compound  space group  case  theory  remark  result  experiment
hexagonal Zr5AgSb3 (zirconium silver antimonide)  P63/mcm  ε_[11-20] = +1.6%, uniaxial  GGA-PBE  -  unit-cell edge length c 5.883 Å; theoretical density 7.868 g/cm^3; average nearest-neighbor distance 2.918 Å; min. Sb–1NN distance 2.964 Å; largest Sb–ligand distance in the first coordination shell 3.140 Å; mean transverse strain ε_trans -0.384 %  -
tetragonal SnS2 (tin sulfide)  I-42d  -3% equibiaxial strain in (100)  DFT-LDA  -  unit-cell edge length c 10.12 Å; theoretical density 4.174 g/cm^3; average nearest-neighbor distance 2.389 Å; min. S–1NN distance 2.388 Å; largest S–ligand distance in the first coordination shell 2.391 Å; lattice strain Δd/d_0 of the (100) planes 3.262 %  unstrained SnS2 (P-3m1): density = 4.49 g/cm³
rhombohedral ordered InGa0.5Al0.5O3  R3  +1.5% equibiaxial strain in (11-20)  GGA-PBEsol  -  unit-cell edge length c 13.79 Å; theoretical density 6.466 g/cm^3; average nearest-neighbor distance 1.961 Å; min. Al–1NN distance 1.888 Å; largest Al–ligand distance in the first coordination shell 2.029 Å; lattice strain Δd/d_0 of the (11-20) planes -1.104 %  -
layered perovskite Sr2RuO4  I4/mmm  -1% uniaxial strain along [100]  GGA-PBE  -  unit-cell edge length c 12.94 Å; theoretical density 5.826 g/cm^3; average nearest-neighbor distance 2.130 Å; min. Sr–1NN distance 2.456 Å; largest Sr–ligand distance in the first coordination shell 2.744 Å; mean transverse strain ε_trans 0.323 %  unstrained Sr2RuO4 (K2NiF4 type, I4/mmm): density = 5.911 g/cm³; unstrained Sr2RuO4 (body-centred tetragonal K2NiF4 type, I4/mmm): a = 3.87, c = 12.743 Å (powder, 300 K, x-ray diffraction)
LiPO3  R3m  -  PBE+D3(BJ)  doubtful  unit-cell edge length c 8.556 Å  -
mixed-valence perovskite AuCsI3  -  +2.4% equibiaxial strain in (100)  GGA-PBE  -  unit-cell edge length c 12.81 Å; theoretical density 5.106 g/cm^3; average nearest-neighbor distance 2.975 Å; min. I–1NN distance 2.620 Å; largest I–ligand distance in the first coordination shell 2.696 Å; lattice strain Δd/d_0 of the (100) planes -1.696 %  unstrained AuCsI3 (tetragonal distorted perovskite, I4/mmm): a = 8.284, c = 12.092 Å (powder X-ray diffraction)
rhombohedral ordered Mg0.4Zn0.6O  R-3m  ε_[11-20] = -1%, uniaxial  GGA-PBE  -  unit-cell edge length c 37.34 Å; theoretical density 5.439 g/cm^3; average nearest-neighbor distance 2.134 Å; min. Mg–1NN distance 2.113 Å; largest Mg–ligand distance in the first coordination shell 2.151 Å; mean transverse strain ε_trans 0.280 %  -
tetragonal ordered Hf0.4Ti0.6N  I4/mmm  ε_[100] = +0.75%, uniaxial  GGA-PBEsol  -  unit-cell edge length c 21.62 Å; theoretical density 9.218 g/cm^3; average nearest-neighbor distance 2.099 Å; min. Ti–1NN distance 2.034 Å; largest Ti–ligand distance in the first coordination shell 2.241 Å; mean transverse strain ε_trans -0.187 %  -